Cr2CCl2 (P-3m1) (transition: Néel) was studied in r²SCAN linear response, Monte Carlo, where its AFM transition temperature T_N from linear-response J_ij equals 1258 K.

Within r²SCAN, MgNi3B2 (P6/mmm) is found to have a bulk modulus B of 201 GPa.

KNiAlF6 (P312) was studied in r²SCAN+rVV10, where its formation energy per atom equals -3.20 eV atom⁻¹.

Np2IrGa8 (P4/mmm) was studied in r²SCAN, where its site magnetic moment (max.) equals 3.47 Bohr magnetons, its volume magnetization μ_0M equals 0.00 T, its absolute spin polarisation at the Fermi level equals 0.0 % and its energy of the lowest non-ferromagnetic order relative to the ferromagnetic state equals -55.2 meV per magnetic atom.

CsRbSr2Br6 (Immm) was studied in r²SCAN, where its theoretical energy band gap equals 5.04 eV.

Within r²SCAN, RbCr2H6F (Cmc21) is found to have a site magnetic moment (max.) of 2.11 Bohr magnetons, a volume magnetization μ_0M of 0.00 T and an energy of the lowest non-ferromagnetic order relative to the ferromagnetic state of -278.8 meV per magnetic atom.

Sc3PtAu2In3 (P-62m) (no spin) was studied in r²SCAN, where its bulk modulus B equals 109 GPa.

Within G0W0 with the Wannier-Mott model (from r²SCAN), I6BrCl (P1) (remark: with the binding by the Wannier-Mott model) is found to have a theoretical E_g^opt (G0W0+BSE) of 2.12 eV.

LiAcTiO4 (I-4) was studied in HSE, where its theoretical energy band gap equals 6.17 eV.

Pt2Al (C2/m) was studied in GGA-PBE, where its rigidity modulus equals 64.1 GPa and its modulus of elasticity equals 174 GPa.

Within r²SCAN+U, BaMoO3 (P4/mbm) is found to have a formation energy per atom of -2.63 eV atom⁻¹. Measurements on BaMoO3 (Pm-3m) find a formation enthalpy of -1234 kJ/mol, or -2.558 eV/atom.

Ba5SrO2(CO4)2 (C2) (gap: HSE06, wavelength: 589, thickness: 500) was studied in r²SCAN with independent particles and HSE06's gap, at 589 nm, where its n at 589 nm (for ħω < direct E_g) equals 1.89 and its birefringence Δn at 589 nm for a photon energy below the direct gap equals 0.016.

Cu4Au2O7 (C2) was studied in r²SCAN, where its magnetic moment equals 0.00 μB/atom.

Within r²SCAN, Th3CoNi2Al3 (P-62m) is found to have a bulk modulus B of 109 GPa.

HfGeF8 (C2/c) was studied in r²SCAN+rVV10, where its magnetic moment equals 0.00 μB/atom.

Mn2CrBrCl5 (Cm) was studied in r²SCAN+U+rVV10 (remark: the magnetic order is undecided), where its magnetic moment equals 0.00 μB/atom.

Within an optimally tuned hybrid (PBE-based, with a spin-orbit correction), ThI2Br2 (Imma) is found to have a theoretical lowest direct band gap minus fundamental band gap from the optimally tuned hybrid of 0.19 eV.

CoP2O6 (cobalt metaphosphate) (C2) was studied in the learned potential PET-OMATPES, at its own relaxed structure and not DFT's, where its volume V after geometry optimisation with a machine-learned force field equals 12.81 Å³/atom, its formation energy from a machine learning potential at its own optimized geometries equals -2.061 eV atom⁻¹ and its ΔE_MLIP vs. competing phases (all phases MLIP-relaxed) equals 35 meV atom⁻¹. Measurements on CoP2O6 (C2/c) find a volume of 11.84 Å³/atom (diffraction).

Within r²SCAN+rVV10, Cd2AuInTe4 (I-42m) is found to have an average volume per atom of 33.6 Å³/atom.

Within r²SCAN+U, KFeO2 (I-42d) is found to have a site magnetic moment (max.) of 3.68 Bohr magnetons, a volume magnetization μ_0M of 0.00 T and an energy of the lowest non-ferromagnetic order relative to the ferromagnetic state of -304.9 meV per magnetic atom. When KFeO2 (Pbca) is measured, the ordered moment is 3.91 μB (for Fe, neutron powder diffraction).

Within GGA-PBE, CsGeF5 (R-3c) is found to have a theoretical minimum direct band gap of 5.60 eV.

Rb5S2Cl (Pnma) was studied in r²SCAN+rVV10, where its magnetic moment equals 0.00 μB/atom.

La4Pt2Cd2As5 (R-3m) was studied in r²SCAN, where its average volume per atom equals 24.7 Å³/atom.

Within r²SCAN, NbMnGe (P-62m) is found to have a site magnetic moment (max.) of 3.28 Bohr magnetons, a volume magnetization μ_0M of 0.00 T, an absolute spin polarisation at the Fermi level of 0.0 % and an energy of the lowest non-ferromagnetic order relative to the ferromagnetic state of -38 meV per magnetic atom.

Within r²SCAN+rVV10, AgAu2I3 (Cmc21) is found to have a formation energy per atom of -0.04 eV atom⁻¹.

FeI3 (iron(III) iodide) (C2/m) was studied in r²SCAN+U+rVV10, where its site magnetic moment (max.) equals 3.77 Bohr magnetons, its volume magnetization μ_0M equals 0.00 T and its energy of the lowest non-ferromagnetic order relative to the ferromagnetic state equals -70 meV per magnetic atom.

Within GGA-PBE, Th2NiTe (Pnma) is found to have a formation energy per atom of -0.71 eV atom⁻¹.

Within r²SCAN, Li2GeO3 (lithium metagermanate) (C2/c) is found to have a bulk modulus B of 138 GPa.

Within r²SCAN+rVV10, EuPo (europium polonide) (Fm-3m) is found to have a crystallographic density D_x of 8.08 g/cm³, an E_compound − E_competing phases of -283 meV atom⁻¹, a cohesive energy of 4.10 eV atom⁻¹ and a density of states at the Fermi energy of 0.13 per eV per atom.

Within r²SCAN+rVV10, TiMn4Ga2Sn (I4/mmm) is found to have a site magnetic moment (max.) of 3.51 Bohr magnetons, a volume magnetization μ_0M of 1.15 T and an absolute spin polarisation at the Fermi level of 33 %.

Within GW (G0W0 from r²SCAN), CaMg2(SO4)3 (P63/m) (start: r²SCAN) is found to have a theoretical energy band gap of 9.76 eV.

Within HSE, InBr3 (indium(III) bromide) (C2/m) is found to have a theoretical energy band gap of 3.68 eV.